Crystal & Space group & Functional & Volume [Å³ per atom] & measured \\
\hline
CaGaAsO & P6$_3$mc, hexagonal & r²SCAN & 18.9 & - \\
rock-salt ZnS & Fm-3m & WC & 15.8 & ZnS (P63mc): volume 19.81 Å³/atom (diffraction) \\
Fr2TlInCl6 & Fm-3m & PBEsol & 33.3 & - \\
LuLi$_5$F$_8$ & I$\bar{4}$m2, tetragonal & optB88-vdW & 10.1 & - \\